Computed values

formula, symmetry, system, experimental value, method, remark, result
indium bismuth selenide (InBiSe), "P3m1, #156", -, -, DFT (PBEsol), -, density of electronic states g(E) within roughly 0.4 eV on either side of the Fermi level 0.541 states/eV per atom
cesium rubidium manganese fluoride (CsRbMnF6), "F-43m, #216", -, -, PBE0, -, maximum local spin moment 2.884 Bohr magnetons
Mg3Cd2S3Se2, "R3m, #160", -, -, DFT (r2SCAN), -, volume 25.1 A^3/atom
molybdenum rhenium telluride (MoReTe4), "Cm, #8", uniaxial strain ε = -1.5% along [010], -, r2SCAN+rVV10, -, density of electronic states g(E) within roughly 0.2 eV on either side of the Fermi level 0.375 states/eV per atom
tantalum molybdenum carbide (Ta5MoC6), "C2/m, #12", -, -, DFT (PBEsol), -, heat of formation -0.55 eV atom⁻¹
CuAu-ordered Ga0.5Al0.5N, "P-4m2, #115", uniaxial strain ε = -3% along [001], -, PET-OMat-S (machine-learned potential), without LO-TO splitting, highest optical phonon frequency at Γ 672 cm^-1
Ti-W-Ga compound TiWGa6, "C2/m, #12", -, -, DFT (PBE), -, unit-cell edge length a 9.466 angstrom; b-axis lattice constant 3.786 angstrom; lattice constant c 7.625 angstrom; calculated density 8.627 g cm⁻³; average nearest-neighbor distance ⟨dNN⟩ 2.681 angstrom; lattice parameter β (conventional cell) 113.7 deg
gallium(III) sulfide, "Imm2, #44", pressure: 2 GPa, "Ga2S3 (Cc) at ambient pressure: highest zone-centre phonon 407 cm⁻¹ (powder, Raman scattering)", DFT-LDA, without LO-TO splitting, highest optical phonon frequency at Γ 405 cm^-1
SbGaNP, Pm, -, -, r2SCAN+D4, -, density of electronic states g(E) within roughly 0.2 eV on either side of the Fermi level 0.094 states/eV per atom
L10 GaTi, -, "+2.4% strain along [001], no Poisson relaxation", -, MACE-MPA-0 (machine-learned potential), -, energy relative to the unstrained structure 4.994 meV per atom; uniaxial stress (tension positive) 4.173 GPa
gold indium gallium selenide (AuInGa4Se8), "F-43m, #216", -, -, MACE-MPA-0 (machine-learned potential), without LO-TO splitting, highest optical phonon frequency at Γ 215 cm^-1
ordered Si1.5Ge0.5C, "P3m1, #156", -, -, PET-OMat-S (machine-learned potential), -, bulk modulus B0 134 GPa